Calculated properties

| Formula | Symmetry | System | Method | Remark | Result | expt. |
|---|---|---|---|---|---|---|
| SnGe₆Si | #156 | Al_Sn center, on 1 of 4 sublattice sites | PBEsol | - | substitution energy -0.2 eV | - |
| silicon diphosphide | #55 | neutral V_Si center (site 2 of 2), 48-atom cell, P-rich growth conditions | PBE+D3(BJ) | - | defect formation energy 2.1 eV | - |
| palladium nickel germanide (PdNiGe) | #129 | - | PBEsol | doubtful: it includes the strain energy of another functional's geometry | energy of formation -0.5 eV per atom | - |
| Ta-W compound TaW | #65 | (010) surface, 6.9 Å thin film | PET-MAD-S 1.6 (machine-learned potential) | - | surface energy 3.0 J/m² | - |
| AgP₂BiSe₆ | #148 | nanosheet, 2L | PBE+D3(BJ) | - | electron affinity 4.1 eV | - |
| hafnium zirconium titanium nitride (HfZrTiN₃) | #156 | Mo_Hf center, on 1 of 4 sublattice sites | PBEsol | - | density of states within about 0.4 eV of the Fermi level 0.366 states/eV per atom | - |
| Pb-Sn compound PbSn | #166 | (112̄0) surface, 5.1 Å thin film | PBEsol | - | density of states within about 0.2 eV of the Fermi level 0.786 states/eV per atom | - |
| antimony sulfide | #62 | nanosheet, 1L | PBE+D3(BJ) | - | cleavage energy 0.6 J/m² | - |
| wurtzite cadmium sulphide | - | Se_S center, on 1 of 18 sublattice sites | PBEsol | - | lattice constant a 4.140 Å; lattice constant c 6.737 Å; mean distance from the doped site to its 4 nearest neighbours 2.617 Å; change in volume per atom 0.748 % | - |
| rhombohedral antimony triselenide | #166 | nanosheet, 2L | LDA | - | ionization potential 5.3 eV | Sb2Se3 (orthorhombic, Pbnm setting, Pnma): ionisation energy = 5.13 eV ((100) face, XPS valence band edge and secondary electron cut-off) |
| Ni₂PI | #8 | - | LDA | - | theoretical band gap 0.0 eV | - |
| MgBaLi₂P₂O₈ | #147 | - | PBEsol+D3 | doubtful | hole mass (harmonic mean over directions) 3.106 m_e | - |
| MoWS₂Se₂ | #164 | Fe_W center, on 1 of 6 sublattice sites | r2SCAN+D3(BJ) | doubtful: the moment doesn't fit the electron count, so bands are partly filled on this k-mesh | net spin moment of the cell 2.125 μB; largest spin moment on one atom 2.862 μB | - |
| zinc-blende gallium(III) nitride | #216 | - | r2SCAN | - | volume 11 Å³ per atom | GaN (P63mc): volume = 11.52 Å³/atom (diffraction) |
| HfSeTe | #156 | neutral V_Hf center (next to 6 Se), pure-element reservoirs, 36-atom supercell | PBE+D3(BJ) | - | defect formation energy 6.6 eV | - |
| TaN | P-62m | (10-10) surface, 6.0 Å film | PBE | - | density of states within about 0.2 eV of the Fermi level 0.557 states/eV per atom | - |